DFT results

With PET-MAD-S 1.6 (machine-learned potential), we obtain for Au2 Ga1 Mg2 [Immm, orthorhombic] a V/N of 19 A^3/atom.

With r²SCAN+rVV10, we obtain for C1 Te2 [Pa-3, cubic] an effective mass of electrons of 1.88 m₀.

Calculations on K5AgO2Se [P4/mmm] (on the lattice of K5AgO2Po) with DFT-PBEsol yield a compression modulus of 18 GPa.

Calculations on C2 N2 Se3 [Pnma, orthorhombic] (at p = 3 GPa) with r²SCAN+D3(BJ) yield a maximum distance from Se to its first-shell neighbors of 2.344 Å and a ΔV/V_0 of -13.44 %.

Calculations on InAl4N5 [Imm2] with N12 yield an effective mass of electrons of 0.32 m₀.

With DFT (r2SCAN), we obtain for Fe5 Pt2 Rh1 [I4/mmm, tetragonal] (-1% (001) biaxial strain) a DOS within ~0.2 eV of E_F of 0.806 states/eV per atom, a spin polarization around the Fermi energy of -57.25 % and a max. atomic spin moment m_s of 3.035 Bohr magnetons.

Calculations on Se7 Sr3 V2 [I4/mmm, tetragonal] (at p = 1.5 GPa) with BEEF-vdW yield a net magnetization of 0.2 μB/atom.

With PBEsol+DMFT, we obtain for TiAl2 [Cmmm] (+6.75% shear strain between [001] and [010]) a largest lasting magnetic moment of any d shell in the paramagnetic regime of 0.124 Bohr magnetons, a largest equal-time local magnetic moment of any d shell of 1.651 Bohr magnetons and a quasiparticle mass enhancement of 1.152.

With MS2, we obtain for Co5Pb [Cmmm] (remark: doubtful) a V/N of 13 A^3/atom.

With PET-MAD-S 1.6 (machine-learned potential), we obtain for As4 Be1 Hg1 Sn2 [I-4, tetragonal] (remark: without LO-TO splitting) a highest Γ-point phonon frequency of 483 cm^-1.

Calculations on In1 Sb1 Te2 [Imma, orthorhombic] with hybrid DFT (HSE06) yield a calculated energy band gap of 0.0 eV.

Calculations on chalcopyrite AgGaS2 [I-42d] with hybrid DFT (HSE06) yield a V/N of 22 A^3/atom. In the lab, it shows a volume of 21.15 Å³/atom (diffraction).